| Compound | Symmetry | Case | Theory | Remark | Volume [Å³/atom] | experimental value |
|---|---|---|---|---|---|---|
| Pt2Al3 | P6_3/mmc, No. 194 | at 6 GPa | PBEsol | - | 16.2 | - |
| Ge3Si2C | P3m1 | -1% biaxial strain in the (10-10) plane | PET-OMAD-S (machine-learned potential) | - | 17.8 | - |
| GaAl4PAs4 | R3m, No. 160 | - | PBEsol | - | 22.4 | - |
| C7H8O2Te | P-1, No. 2 | -0.75% uniaxial strain along [010] | r²SCAN+D3(BJ) | - | 10.5 | - |
| MgPt5Pd2 | I4/mmm | - | MACE-MPA-0 (machine-learned potential) | - | 15.4 | - |
| C6H2F4O2 | P2_1/c, No. 14 | +1% biaxial strain in the (010) plane | r²SCAN+D3(BJ) | - | 10.5 | - |
| W2Mo2Ni | P1, No. 1 | -0.75% biaxial strain in the (001) plane | PBEsol | doubtful: it relaxed to a cell whose proportions differ from the given one's by over 8% | 14.6 | - |
| NiPdCu4Zn6 | I4/mmm | - | r²SCAN+rVV10 | - | 12.4 | - |
| In2Al6As7P | P3m1, No. 156 | - | r²SCAN50 | - | 23.1 | - |
| CdHfO3 | R-3, No. 148 | - | HSE06 | - | 13.1 | - |
| TiNi2Al5 | I4/mmm, No. 139 | - | PET-OMat-S (machine-learned potential) | - | 13.9 | - |
| InGaP2 | P3m1, No. 156 | +3% biaxial strain in the (0001) plane | HSE06 | - | 24.0 | - |
| AgSbTe2 | Amm2 | - | SOGGA | - | 26.1 | AgSbTe2 (P4/mmm): volume = 27.91 Å³/atom (293 K, diffraction) |
| L12 VCo3 | - | +1.6% biaxial strain in the (001) plane | LDA | - | 10.3 | unstrained VCo3 (P6/mmm): volume = 11.21 Å³/atom (diffraction) |
| half-Heusler MgCuSb | F-43m, No. 216 | -1.5% biaxial strain in the (001) plane | PBEsol | - | 19.2 | unstrained MgCuSb (F-43m): volume = 19.55 Å³/atom (diffraction) |
| CsAuBr2I | I4/mmm | - | B1WC | - | 36.2 | - |
| PtTaSe4 | C2/m | - | rev-vdW-DF2 | - | 22.5 | - |
| PbSe | Cmcm, No. 63 | - | rev-vdW-DF2 | - | 28.7 | PbSe (Fm-3m): volume = 28.45 Å³/atom (120 K, diffraction) |
| Ca2LaNbO6 | C2/m, No. 12 | - | r2SCAN | - | 14.3 | - |
| Nb2Mg | I4/mmm, No. 139 | - | PBEsol | - | 18.6 | - |
| BaSn2Te3 | P-3m1, No. 164 | - | r2SCAN | - | 36.3 | - |
| Ag3SiTe4 | Pmn2_1, No. 31 | - | SevenNet-l3i5 (machine-learned potential) | - | 31.4 | - |
| Na2Nb2Se3S | P3m1, No. 156 | - | HSE06 | - | 19.5 | - |
| CdHg2Zn2Se5 | R3m | R3m order with 12% unlike pairs | PBEsol | - | 26.1 | - |
| Hf5ZrSe3 | R3 | - | r2SCAN | - | 21.1 | - |
| UPS | P4/nmm, No. 129 | - | SevenNet-l3i5 (machine-learned potential) | - | 18.8 | volume = 19.34 Å³/atom (diffraction) |
| Y12AlSn3 | P4/mmm | - | SevenNet-0 (machine-learned potential) | - | 28.4 | - |
| Cs2SnPbSe6 | P1, No. 1 | -2% biaxial strain in the (001) plane | PBEsol | - | 34.5 | - |
| SnGe2C4Si | I-42m, No. 121 | - | GFN1-xTB (tight binding) | - | 12.2 | - |
| V4Co5Sb5 | I-4 | - | PBEsol | - | 16.4 | - |
| Ag5Cu2Au | P1, No. 1 | - | PBEsol | - | 15.6 | - |
| Cd2LaNi | Cmcm | -0.75% uniaxial strain along [010] | r2SCAN | - | 21.6 | - |